Computed values

Crystal & Symmetry & Case & Theory & Remark & Result & measured \\
\hline
niobium indium carbide MAX phase & - & - & DFT-r2SCAN & - & DOS within ~0.2 eV of E$_F$ 0.428 states/eV per atom & - \\
Mn6MgInC2 & Fm-3m & no spin & MS2 & - & DOS within ~0.2 eV of E$_F$ 0.796 states/eV per atom; total energy relative to the ferromagnetically initialized calculation 349.9 meV per Mn atom & - \\
RuNbN2 & P3m1 & at 9 GPa & SCAN & - & DOS within ~0.2 eV of E$_F$ 0.365 states/eV per atom; mean Fermi velocity ⟨v$_F$⟩ 5.701 10⁵ m/s & - \\
bcc Fe & Im-3m & - & DFT-PBEsol & - & DOS within ~0.2 eV of E$_F$ 0.949 states/eV per atom; mean Fermi velocity ⟨v$_F$⟩ 4.164 10⁵ m/s; spin polarisation in the vicinity of the Fermi level 44.46 %; Hill shear modulus 104.2 GPa; aggregate Young's modulus Y (VRH) 270.9 GPa; stiffness matrix element C11 328.5 GPa & shear modulus = 84 GPa (α, bcc), Young's modulus = 205 GPa (polycrystal, mean of compiled measurements), C11 = 237 GPa (α, bcc, single crystal, 298 K) \\
Pd$_4$GeTi & P$\bar{6}$m2 & under 3 GPa pressure & DFT-PBE & - & DOS within ~0.2 eV of E$_F$ 0.721 states/eV per atom & - \\
Ga$_2$Se$_2$Te & - & 2D form & DFT-PBE & - & DOS within ~0.2 eV of E$_F$ 0.279 states/eV per atom & - \\
Ta$_4$MoWCo$_2$ & P4/mmm & biaxial ε$_∥$ = +2.25%, (110) plane & DFT-PBEsol & - & DOS within ~0.2 eV of E$_F$ 0.671 states/eV per atom; spin polarisation in the vicinity of the Fermi level 42.56 %; maximum local spin moment 1.014 μB & - \\
NbSbBr & P$\bar{6}$m2 & biaxial ε$_∥$ = -1%, (0001) plane & rev-vdW-DF2 & - & DOS within ~0.2 eV of E$_F$ 0.686 states/eV per atom; E(ε) − E(0) 2.110 meV atom⁻¹; avg. in-plane stress (+ = tension) -1.408 GPa & - \\
CdIBr & P4/nmm & on the lattice of PbIBr & DFT-PBE & doubtful & DOS within ~0.2 eV of E$_F$ 0.173 states/eV per atom & - \\
Zr$_2$Ti$_2$NbN$_5$ & C2/m & biaxial ε$_∥$ = -2%, (001) plane & SCAN & - & DOS within ~0.2 eV of E$_F$ 0.369 states/eV per atom & - \\
rock-salt scandium monosulfide & - & - & SCAN & - & DOS within ~0.2 eV of E$_F$ 0.513 states/eV per atom; mean Fermi velocity ⟨v$_F$⟩ 7.542 10⁵ m/s & - \\
corundum-type Ti2O3 & R-3c & - & DFT-PBE & doubtful & DOS within ~0.2 eV of E$_F$ 0.397 states/eV per atom & - \\
WPtS$_4$ & P$\bar{6}$m2 & - & rev-vdW-DF2 & - & DOS within ~0.2 eV of E$_F$ 0.513 states/eV per atom & - \\
Cr$_3$Ge & Pm$\bar{3}$m & - & DFT-PBEsol & - & DOS within ~0.2 eV of E$_F$ 1.425 states/eV per atom; mean Fermi velocity ⟨v$_F$⟩ 2.326 10⁵ m/s & - \\
SnAl$_2$ & Immm & biaxial ε$_∥$ = -0.8%, (010) plane & PBE+SOC & - & DOS within ~0.2 eV of E$_F$ 0.446 states/eV per atom; mean Fermi velocity ⟨v$_F$⟩ 14.00 10⁵ m/s & - \\
TiNbRu4Al2 & R-3m & - & r2SCAN+rVV10 & - & DOS within ~0.2 eV of E$_F$ 0.540 states/eV per atom & - \\
HfTa$_2$ZrSi$_4$ & Pmm2 & biaxial ε$_∥$ = +1%, (001) plane & DFT-r2SCAN & - & DOS within ~0.2 eV of E$_F$ 0.391 states/eV per atom; avg. in-plane stress (+ = tension) 2.040 GPa & - \\
InB$_3$N$_2$P$_2$ & P$\bar{6}$m2 & - & r2SCAN+rVV10 & - & DOS within ~0.2 eV of E$_F$ 0.070 states/eV per atom & - \\
TiTaRu$_2$ & P4/mmm & biaxial ε$_∥$ = -1%, (001) plane & DFT-r2SCAN & doubtful: the average over energy may be far from the value at the Fermi level itself, and can even change the other way & DOS within ~0.2 eV of E$_F$ 0.724 states/eV per atom & - \\
TaSbSe$_5$ & I4mm & - & DFT-PBE & - & DOS within ~0.2 eV of E$_F$ 0.437 states/eV per atom & - \\
Ba$_2$FeNbO$_6$ (barium iron niobate) & P4/mmm & biaxial ε$_∥$ = +0.8%, (110) plane & DFT-PBEsol & - & DOS within ~0.2 eV of E$_F$ 0.253 states/eV per atom; spin polarisation in the vicinity of the Fermi level -45.05 %; maximum local spin moment 3.361 μB; E(ε) − E(0) 1.177 meV atom⁻¹; avg. in-plane stress (+ = tension) 2.030 GPa & - \\
CsCl-type InLa & Pm-3m & - & DFT-PBEsol & - & DOS within ~0.2 eV of E$_F$ 0.595 states/eV per atom; mean Fermi velocity ⟨v$_F$⟩ 3.312 10⁵ m/s; Hill shear modulus 21.97 GPa; aggregate Young's modulus Y (VRH) 58.04 GPa; stiffness matrix element C11 65.20 GPa; stiffness matrix element C12 48.54 GPa & - \\
MoSnS$_4$ & Cmmm & - & DFT-PBEsol & - & DOS within ~0.2 eV of E$_F$ 0.514 states/eV per atom & - \\
ScInGeS & P3m1 & - & DFT (LDA) & - & DOS within ~0.2 eV of E$_F$ 0.232 states/eV per atom; mean Fermi velocity ⟨v$_F$⟩ 2.949 10⁵ m/s & - \\